When a (1 0 0)-oriented surface of Ti-Pd-Sn compound TiPd2Sn (#139) (slab thickness = 4.3 Å) is calculated with PBEsol+DMFT, the max. long-lived d moment (PM state) is 0.393 μB, the largest unscreened (instantaneous) d-shell local moment is 1.676 μB and the ratio of the quasiparticle effective mass to the band mass is 1.291.
We ran r2SCAN+D3(BJ) on As substituting for Se (next to 2 Al) in LaAlSe3 (C2/m) (1 in 18) and found that its computed largest energy gap near the Fermi level is 0.635 eV and its computed highest occupied to lowest unoccupied eigenvalue gap is 0.516 eV.
When Cr2Co5NiS8 (chromium cobalt nickel sulfide) (#119) is calculated with DFT (PBEsol), the N(E) within ~0.4 eV of E_F is 0.928 states/eV per atom and the enthalpy of mixing ΔH_mix from the P-43m end members CrNi3S4 and CrCo3S4 is 2.647 meV/atom.
We ran r2SCAN+D3(BJ) on ZnTe (zinc telluride) (#166) (remark: doubtful) and found that its electron effective mass m* is 0.17 m₀. Measurements on ZnTe (F-43m) find an electron mass of 0.13 m_e.
We ran r2SCAN+SOC on In substituting for Ga in Ti6Ga2P (P-62m) (1 in 6) and found that its substitution energy is 1.07 eV.
When the (110) surface of ScZrRuIr (F-43m) (11.4 Å film) is calculated with OFR2, the work function φ is 4.13 eV.
When a (10-10)-oriented surface of Ru-Pt-Ga compound Ru3PtGa4 (#166) (slab thickness = 6.1 Å) is calculated with HSE06 hybrid DFT (remark: doubtful: it includes the strain energy of another functional's geometry), the E_surf is 2.29 J/m2.
When SrAu2SnSe3S (#1) is calculated with DFT (PBEsol), the density ρ is 6.779 g/cm³, the ⟨d_NN⟩ is 2.488 Å, the a-axis lattice constant is 6.442 Å, the lattice parameter b is 6.458 Å, the c-axis lattice parameter is 6.598 Å and the average distance d_avg from Se to the 2 nearest atoms is 2.511 Å.
When ordered Ba0.25Sr0.75Po (#221) is calculated with PET-MAD-S 1.6 (machine-learned potential), the enthalpy of formation is -1.79 eV/atom.
When Mg substituting for Cd in CdSn2As2 (R-3m) (25% Mg) is calculated with DFT (PBEsol), the N(E) within ~0.4 eV of E_F is 0.280 states/eV per atom.
When Sr3Co2RhIr3Ge6 (#22) is calculated with r2SCAN meta-GGA, the mean atomic volume is 18.6 Å³ per atom.
When a (0001)-oriented surface of Sc-Zr compound Sc3Zr (#194) (slab thickness = 10.1 Å) is calculated with DFT (PBEsol), the work function φ is 3.75 eV.